Computed values

Task: estimate the PET-OMat-S (machine-learned potential) result for trigonal MoSiC2 (P3m1, trigonal) (+2.4% (0001) biaxial strain).
Answer: minimum optical phonon frequency ω_min at the Γ point (imaginary modes negative) 136.5 cm^-1

Q: What does DFT (PBEsol) give for monoclinic ordered Mg0.5Zn0.5Bi2O6 (Pm, monoclinic) (+1.6% (001) biaxial strain)?
A: The distance from Bi to its farthest first-shell neighbor is 2.194 Å and the strain perpendicular to the (001) plane is -1.116 %.

Q: What does MACE-MPA-0 (machine-learned potential) give for orthorhombic RuPtGeSi (Pmc2_1, orthorhombic)?
A: The compression modulus is 162 GPa.

Q: What does GW (G0W0@PBE) give for 1T-HfS2 (P-3m1) (-1.5% biaxial strain in the (0001) plane, other dimensions held)?
A: The computed E_g^dir is 2.660 eV.

Task: estimate the rigid-ion Morse (force field) result for trigonal ordered Mg0.2Zn0.8O (P3m1, trigonal) (+1% (0001) biaxial strain).
Answer: V/N 11.8 Å³ per atom

In the lab, ZnS (F-43m) shows a shear modulus of 30.9 GPa (isotropic average of measured elastic constants), a Young's modulus of 74.5 GPa (zinc blende), a C11 of 104 GPa (cubic, single crystal), a C12 of 64.4 GPa (zincblende, single crystal, 298 K) and a C44 of 44.83 GPa (cubic, single crystal, 300 K, ultrasonic).
Q: What does PW91 give for zinc-blende ZnS (F-43m, cubic)?
A: The polycrystalline shear modulus in the Voigt-Reuss-Hill approximation is 33.57 GPa, the VRH Young's modulus is 86.95 GPa, the elastic stiffness coefficient c11 is 98.21 GPa, the elastic stiffness coefficient c12 is 56.91 GPa and the elastic stiffness coefficient c44 is 46.50 GPa.

Q: What does r2SCAN meta-GGA give for Mn5Si3 (P63/mcm) (+3% biaxial strain in the (0001) plane, other dimensions held)?
A: The average DOS within approximately ±0.4 eV of the Fermi level is 1.000 states/eV per atom, the elastic strain energy is 35.20 meV atom⁻¹ and the average in-plane stress (σ_xx + σ_yy)/2 (tensile > 0) is 16.34 GPa.

Task: estimate the DFT (PBEsol) result for orthorhombic ZnHgPI (Pmm2, orthorhombic) (+2% (001) biaxial strain).
Answer: m_h* (harmonic average over directions) 0.418 m_e, elastic strain energy 5.060 meV atom⁻¹ and average in-plane stress (σ_xx + σ_yy)/2 (tensile > 0) 1.451 GPa

Q: What does MACE-MPA-0 (machine-learned potential) give for orthorhombic ordered Ge1.5Si1.5N4 (Imm2, orthorhombic) (+0.75% (100) biaxial strain)?
A: The elastic strain energy is 2.039 meV atom⁻¹ and the average in-plane stress (σ_xx + σ_yy)/2 (tensile > 0) is 4.598 GPa.

Task: estimate the DFT (PBEsol) result for cubic silver niobium sulfide (Ag3NbS4) (P-43m, cubic).
Answer: elastic stiffness coefficient c44 9.33 GPa, VRH Poisson's ratio 0.289, polycrystalline longitudinal sound velocity 3.372 km s⁻¹, transverse sound velocity v_t of the polycrystalline aggregate 1.836 km s⁻¹ and θ_D from elastic constants 205.7 K

In the lab, Al (Fm-3m) shows a Young's modulus of 70 GPa (thin rod). In the lab, Al (fcc, Fm-3m) shows a shear modulus of 25 GPa (298 K).
Task: estimate the PET-OMat-S (machine-learned potential) result for hcp Al (P6_3/mmc, hexagonal).
Answer: polycrystalline shear modulus in the Voigt-Reuss-Hill approximation 13.66 GPa, VRH Young's modulus 38.67 GPa, elastic stiffness coefficient c11 121.7 GPa, elastic stiffness coefficient c12 69.33 GPa, elastic stiffness coefficient c13 53.03 GPa and elastic stiffness coefficient c33 97.93 GPa

Q: What does DFT (PBEsol) give for monoclinic Ag2CO3 (+4.5% (100) biaxial strain)?
A: The elastic strain energy is 15.95 meV atom⁻¹ and the average in-plane stress (σ_xx + σ_yy)/2 (tensile > 0) is 4.105 GPa.